Measurements on MgAl2O4 (Fd-3m) find a density of 3.55 g/cm³ (spinel) and a = 8.08 Å (spinel, 299 K, X-ray diffraction).
Q: What does PBEsol give for normal spinel MgAl₂O₄?
A: The density is 3.518 g/cm³, the mean distance to the nearest neighbour is 1.932 Å, the lattice constant a is 8.129 Å and the mean distance from Mg to its 4 nearest neighbours is 1.949 Å.

Task: estimate the PBE result for monoclinic CoNiGeSi in P2₁/m.
Answer: density of states within about 0.2 eV of the Fermi level 0.405 states/eV per atom

Q: What does PBE give for substitutional S on the As site (S_As) in rhombohedral K₃Li₃PAs in R3m (1 in 4)?
A: The calculated widest gap near the Fermi level is 0.983 eV and the calculated gap between filled and empty levels is 0.000 eV.

Task: estimate the r²SCAN+D3(BJ)-ATM+SOC result for substitutional Ga on the Si site (Ga_Si) in hexagonal WSiC₂ in P6₃mc (1 in 8) (remark: doubtful: it includes the strain energy of another functional's geometry).
Answer: substitution energy 1.0 eV

Task: estimate the PBE result for a neutral Y interstitial in LiYS2 in R-3m (28-atom cell, from the pure elements) (remark: doubtful: it includes the strain energy of another functional's geometry).
Answer: defect formation energy -0.2 eV

Q: What does optB86b-vdW give for a sheet of GeSe?
A: The ionization potential is 4.4 eV.

Q: What does PBEsol give for trigonal Sc₂InN₃ in P3̄m1?
A: The volume is 12 Å³ per atom.

Task: estimate the optB86b-vdW result for PdSbTe in P213 (remark: doubtful: it includes the strain energy of another functional's geometry).
Answer: energy of formation -0.4 eV per atom

In the lab, Nb (Im-3m) shows a mean surface energy of 2.21 J/m² (at melting point, in vacuum, zero creep).
Task: estimate the WC result for a body-centered cubic Nb(110) slab (11.7 Å film) (remark: doubtful: it includes the strain energy of another functional's geometry).
Answer: surface energy 2.3 J/m²

Measurements on CaZnF4 (I41/a) find a = 5.323, c = 11.012 Å (diffraction).
Q: What does r2SCAN give for CaZnF4 in I41/a?
A: The lattice constant a is 5.267 Å, the lattice constant c is 10.99 Å, the density is 3.953 g/cm³, the mean distance to the nearest neighbour is 2.000 Å and the shortest distance between two atoms is 1.934 Å.

Q: What does SevenNet-0 (machine-learned potential) give for a cubic MgCd₃(111) slab in Pm3̄m (7.7 Å film)?
A: The surface energy is 0.4 J/m².

Task: estimate the GFN1-xTB (tight binding) result for a neutral Cu interstitial (Cuᵢ) in tetragonal SiGe₃ in P4̄m2 (32-atom cell).
Answer: calculated gap between filled and empty levels 0.000 eV

Q: What does PBE give for the (110) surface of WNi4 in I4/m (8.0 Å film)?
A: The density of states within about 0.2 eV of the Fermi level is 1.160 states/eV per atom.

Q: What does PBE give for CoAuGeSi in Pmn21 (remark: doubtful: it includes the strain energy of another functional's geometry)?
A: The energy of formation is 0.0 eV per atom.

Q: What does LDA give for a sheet of PdTa2S3Se3 (remark: doubtful)?
A: The work function is 5.6 eV.

Task: estimate the PBE result for substitutional P on the N site (P_N) (site 2 of 2) in tetragonal Nb₄CN₂ in I4̄m2 (1 in 10) (remark: doubtful: it includes the strain energy of another functional's geometry).
Answer: substitution energy 3.1 eV

Q: What does r2SCAN give for the neutral Sb vacancy (V_Sb) in rhombohedral SnSb₂S₂Te₂ in R3̄m (28-atom cell, from the pure elements)?
A: The defect formation energy is -0.2 eV.

As measured, CaF2 (Fm-3m) has a volume of 13.50 Å³/atom (100 K, diffraction).
Q: What does PBE give for PbCl2-type CaF₂?
A: The volume is 13 Å³ per atom.

Q: What does optB86b-vdW give for substitutional Ta on the W site (Ta_W) in orthorhombic IrWO₅ in Amm2 (1 in 4) (remark: doubtful: it includes the strain energy of another functional's geometry)?
A: The substitution energy is -2.6 eV.

Task: estimate the PBE result for a trigonal TaNbN(112̄0) slab in P3m1 (7.7 Å film) (remark: doubtful: it includes the strain energy of another functional's geometry).
Answer: surface energy 2.6 J/m²

Q: What does LDA give for N substituting for O (site 2 of 4) in YBa2Cu3O7 in Pmmm (14.3% N)?
A: The density of states within about 0.4 eV of the Fermi level is 0.565 states/eV per atom.

Q: What does PBE give for substitutional Fe on the Hf site (Fe_Hf) in tetragonal BaHfO₂S in P4mm (1 in 8)?
A: The net spin moment of the cell is 4 μB and the largest spin moment on one atom is 3.065 μB.

Task: estimate the PBEsol result for a C11b Hf₂Cu(001) slab (11.2 Å film).
Answer: density of states within about 0.2 eV of the Fermi level 1.809 states/eV per atom

Task: estimate the PBEsol result for the (100) surface of PdNiGe2 in Pmn21 (3.5 Å film).
Answer: density of states within about 0.2 eV of the Fermi level 0.601 states/eV per atom

Task: estimate the PET-OMAD-S (machine-learned potential) result for orthorhombic WMoSi₄ in Cmme.
Answer: energy of formation -0.5 eV per atom

Q: What does PBEsol give for the (11-20) surface of Li2AlGa2As in P3m1 (6.4 Å film)?
A: The work function is 4.2 eV.

Task: estimate the PBEsol result for a monoclinic BiSb₃Te₆(010) slab in Cm (4.3 Å film).
Answer: ionization potential 4.8 eV

Q: What does r2SCAN give for the neutral Au vacancy (V_Au) (6-fold site) in hexagonal SrAu₅ in P6/mmm (36-atom cell)?
A: The density of states within about 0.4 eV of the Fermi level is 0.331 states/eV per atom.

Task: estimate the rSCAN result for In4Ga2As2PSb3 in C2 (remark: doubtful: it includes the strain energy of another functional's geometry).
Answer: energy of formation -0.3 eV per atom

Task: estimate the r²SCAN+D3(BJ) result for a sheet of W2SSe2Te in Cm (1 layer) (remark: doubtful).
Answer: electron affinity 3.3 eV

Q: What does PBE give for the (110) surface of SnGe in F-43m (6.6 Å film, hydrogen-capped)?
A: The ionization potential is 4.7 eV.

Task: estimate the PBE result for an orthorhombic NbW₂Mo₃(010) slab in Cmm2 (6.8 Å film).
Answer: mean distance to the nearest neighbour 2.705 Å, distance between the film's outermost nuclei 4.693 Å and shortest distance between two atoms 2.666 Å